Ag2Pt5 (I4/mmm)
functional: r²SCAN
formation enthalpy: -0.01 eV per atom

Mn4Pd3Pt (P4/mmm)
functional: PET-OMat-S (machine-learned potential)
remark: not the ground state
bulk modulus K: 120 GPa

K2NaRhF6 (Fm-3m)
functional: DFT-LDA
remark: doubtful
directionally averaged hole effective mass (harmonic mean): 5.295 mₑ

ordered ZrW0.5Mo1.5 (R-3m)
functional: vdW-DF2
volume: 19.5 Å³/atom

AgCuSn (Cc)
functional: GGA-PBEsol
formation enthalpy: 0.08 eV per atom

ZnS (P3m1), under +3.6% shear between [0001] and [1-100]
functional: GGA-PBEsol
strain energy E_s: 2.279 meV/atom
shear stress τ: 1.055 GPa

MnTe (P63mc), on the lattice of CdTe
functional: HSE
calculated bandgap: 1.71 eV
measured: MnTe (P63mc): band gap 2.4 eV (film, UV-Vis absorption)

SrLa2SnO6 (R-3), -3% uniaxial strain parallel to [11-20]
functional: DD-RSH-CAM
calculated minimum direct energy gap: 7.199 eV

Zr4MgSiC2 (P-6m2)
functional: SevenNet-0 (machine-learned potential)
volume: 17.8 Å³/atom

SrAg2Te2 (P-3m1)
functional: r²SCAN
formation enthalpy: -0.87 eV per atom

KHBr2 (I4/mcm)
functional: GGA-PBEsol
formation enthalpy: -1.16 eV per atom

PbB2ZrO6 (R-3)
functional: SevenNet-l3i5 (machine-learned potential)
Voigt–Reuss–Hill shear modulus: 42.16 GPa
E_VRH: 111.2 GPa
elastic stiffness coefficient c11: 209.4 GPa
elastic stiffness coefficient c12: 77.43 GPa
elastic stiffness coefficient c13: 74.38 GPa
elastic stiffness coefficient c33: 105.6 GPa

B31 NiSi
functional: HSE
D(E) averaged from about 0.2 eV below to about 0.2 eV above E_F: 0.181 states/eV per atom

RhPdZnAl (P4mm), under 12 GPa
functional: N12
lowest Γ-point phonon frequency excluding acoustic modes (imaginary reported as negative): 136.6 1/cm

ordered Mg0.5Zn0.25Cd0.25S (I-4)
functional: GGA-PBEsol
static k value: 7.9

CuAl7 (C2/m)
functional: GGA-PBEsol
calculated bandgap: 0.00 eV

wurtzite GaP, (11-20) in-plane biaxial strain of +0.5%
functional: GGA-PBEsol
remark: doubtful
mean clamped-ion dielectric constant: 10.44
zero-frequency electronic refractive index (directional average): 3.231
measured: unstrained GaP (F-43m): electronic permittivity 9.11 (300 K); unstrained GaP (zincblende, F-43m): refractive index 3.36 (300 K)

Au2BrI (P-421m)
functional: DFT-LDA
lowest Γ-point phonon frequency excluding acoustic modes (imaginary reported as negative): 18.15 1/cm

GdNi2 (Fd-3m)
functional: MACE-MPA-0 (machine-learned potential)
lowest Γ-point phonon frequency excluding acoustic modes (imaginary reported as negative): 94.04 1/cm

Y3GaSe2 (Immm), (001) in-plane biaxial strain of -2%
functional: GGA-PBEsol
lowest Γ-point phonon frequency excluding acoustic modes (imaginary reported as negative): 89.77 1/cm

Ag3Al (R-3m)
functional: GGA-PBEsol
bulk resistivity at room temperature: 5.1 μΩ-cm
measured: Ag3Al (P4332): resistivity 36.4 μΩ cm (298 K)

Al5P2As3 (I-4m2)
functional: PET-OMat-S (machine-learned potential)
bulk modulus K: 73 GPa

Zr8Ni3Ge (P422), using the Zr8Si3Ge cell parameters
functional: r²SCAN
D(E) averaged from about 0.4 eV below to about 0.4 eV above E_F: 1.218 states/eV per atom

W2VC2Si (Amm2)
functional: r²SCAN
formation enthalpy: -0.11 eV per atom